First-principles data

According to rSCAN, GaBN₂ in P6̄m2, No. 187 has a calculated smallest direct gap of 2.058 eV.

At the DFT (LDA) level, Ge₂Y₂Te₅ in P3̄m1, No. 164 (-1% uniaxial strain along [1-100]) shows a calculated smallest direct gap of 0.900 eV.

According to HSE06@PBE, ZrAl₂CaO₆ in R32, No. 155 has a calculated smallest direct gap of 5.601 eV.

According to DFT (r2SCAN), MgHgO2 in P3m1 (remark: doubtful: the gap is so narrow that the bands may be crossed or inverted) has a calculated smallest direct gap of 0.065 eV.

At the r2SCAN+rVV10 level, MgLu2O4 in I4/mmm shows a calculated smallest direct gap of 4.045 eV.

At the HSE06@PBE level, boron nitride (BN) in Fmm2, No. 42 shows a calculated smallest direct gap of 5.928 eV. Experiment gives BN (hexagonal layered, P63/mmc) a smallest direct gap of 6.36 eV (film, 300 K, photocurrent excitation spectroscopy).

At the hybrid DFT (HSE06) level, cubic strontium titanate (+4.5% biaxial strain in the (001) plane) shows a calculated smallest direct gap of 3.516 eV. Measurements on unstrained SrTiO3 (cubic perovskite, Pm-3m) find a smallest direct gap of 3.75 eV (Γ-Γ).

According to PBE0@PBE, CdI2-type platinum dioxide has a calculated smallest direct gap of 4.150 eV.

At the GW (G0W0 from PBEsol) level, cubic perovskite calcium zirconate shows a calculated smallest direct gap of 5.454 eV.

At the DFT (r2SCAN) level, lonsdaleite (carbon) (+1.6% biaxial strain in the (0001) plane) shows a calculated smallest direct gap of 4.967 eV. Measurements on unstrained C (diamond, Fd-3m) find a smallest direct gap of 7.12 eV (single crystal, 133 K, reflectance).

According to HSE06@PBE, ZnCs₄Cl₆ in Im3̄m, No. 229 has a calculated smallest direct gap of 5.351 eV.

At the DFT (LDA) level, AlBNP in P6̄m2, No. 187 (-0.75% biaxial strain in the (0001) plane) shows a calculated smallest direct gap of 0.921 eV.